Formula, Space group, System, Theory, Result, experiment
Ba2Cd3Bi4, Cmce, -, r²SCAN, atomic volume 32.3 A^3/atom, -
Rb2CrO3, C2/c, -, r2SCAN+U, D_calc 4.41 g/cc; formation energy with respect to competing phases 12 meV per atom, -
Li5AlGe2, P-6m2, -, GGA-PBE, E_form -0.26 eV atom⁻¹, -
NiMnS2, "P3m1, no. 156", -, r²SCAN, E_form -0.68 eV atom⁻¹, -
Rb3Y2CrO6, "C2/m, no. 12", -, r²SCAN, atomic volume 15.6 A^3/atom, -
CuAuCl4, "P2/c, no. 13", -, HSE, computed smallest direct gap 1.09 eV, -
CoF2, "C2/m, no. 12", -, r2SCAN+U, computed smallest direct gap 3.85 eV, -
Cs3Co2O5, Cm, -, r2SCAN+U, E_form -1.37 eV atom⁻¹, -
LiNi4O5, I4/m, -, r2SCAN+U, atomic volume 8.8 A^3/atom, -
YB2C2, P4/mbm, temperature: 2400, "PET-MAD, by classical dynamics at 300 K", linear thermal expansion coefficient at 300 K from molecular dynamics with a universal interatomic potential 5.0 ×10⁻⁶ K⁻¹, -
LiW2BO8, "Pc, no. 7", -, r²SCAN, atomic volume 11.9 A^3/atom, -
Na2CrO4, Fd-3m, -, PBE+U, computed band gap Eg 2.65 eV, -
CsRbWO4, Pnma, -, HSEsol, computed smallest direct gap 6.35 eV; D_calc 5.18 g/cc, -
Co4O(PO4)2Cl, "Cc, no. 9", -, r2SCAN+U, atomic volume 12.5 A^3/atom, -
VWN2, "P6_3/mmc, no. 194", nonmagnetic calculation, r²SCAN, D_calc 11.58 g/cc; cohesive energy 6.39 eV atom⁻¹; density of states at the Fermi level 0.43 per eV per atom, -
CuSeO3, P4/nmm, -, r2SCAN+rVV10, magnetic moment per atom 0.00 μB/atom, "CuSeO3 (Pnma): saturation moment per atom 0.16 μB (powder, SQUID magnetometry in 1 T)"